DFT results

At the vdW-DF2 level, TaPd2Ni (P4/mmm) shows a net magnetic moment μ of 0.2 μ_B/atom.
At the PBEsol+DMFT level, MoPt2 (I4/mmm) shows a maximum dynamically screened moment of a d shell in the paramagnetic state of 0.339 Bohr magnetons, a largest unscreened (instantaneous) d-shell local moment of 1.825 Bohr magnetons and a quasiparticle mass renormalization of 1.280.
According to r2SCAN+D3(BJ), NaInO<sub>2</sub> (I-42d) (remark: doubtful: it relaxed to a cell whose proportions differ from the given one's by over 8%) has a relative permittivity ε<sub>r</sub> (electronic contribution, averaged over directions) of 3.514 and a polarization-averaged long-wavelength refractive index of 1.875.
At the DFT (LDA) level, SnBr2 (C2/m) shows a frequency of the lowest Γ-point optical mode (negative values denote imaginary frequencies) of 29.05 1/cm.
At the HISS level, Sr<sub>2</sub>Au<sub>3</sub>Ge (R-3m) (+1.5% equibiaxial strain in (0001), other strain components zero) shows a frequency of the lowest Γ-point optical mode (negative values denote imaginary frequencies) of 22.61 1/cm.
According to DFT-PBEsol, ScYIr<sub>4</sub> (F-43m) has a mean atomic volume of 17 A^3/atom.
At the DFT-r2SCAN level, Co<sub>2</sub>N (Pnnm) (+0.8% isotropic strain within the (001) plane) shows a mean atomic volume of 9 A^3/atom. In experiments on unstrained Co2N (Pnnm), the volume is 9.52 Å³/atom (diffraction).
At the DFT-r2SCAN level, WCu4 (I4/mmm) shows a mean atomic volume of 12 A^3/atom.
According to DFT-PBEsol, WRu<sub>5</sub> (P-62m) has a frequency of the lowest Γ-point optical mode (negative values denote imaginary frequencies) of 143.5 1/cm.
At the DFT-r2SCAN level, Pb4SnTe5 (Immm) shows a formation energy from the elements of -0.5 eV atom⁻¹.
At the DFT-r2SCAN level, ordered MgS<sub>0.6</sub>Se<sub>0.4</sub> (Cm) (+1.2% isotropic strain within the (001) plane) shows a distance from magnesium to the furthest atom in its first coordination sphere of 2.584 Å and a relative change in the (001) interplanar spacing of -1.448 %.
At the HISS level, D019 Fe3Sn (P63/mmc) (+1.8% shear strain between [11-20] and [0001]) shows a density of states N(E) averaged over approximately E<sub>F</sub> ± 0.2 eV of 0.296 states/eV per atom, a near-E<sub>F</sub> spin polarization of -24.11 %, a highest spin magnetic moment among all atomic sites of 3.112 Bohr magnetons, an energy relative to the unstrained structure of -49.18 meV atom⁻¹ and a shear stress of 1.234 GPa. In the lab, unstrained Fe3Sn (P63/mmc) shows an ordered moment of 2.27 μB (single crystal, for Fe, 2 K, SQUID saturation magnetisation per Fe).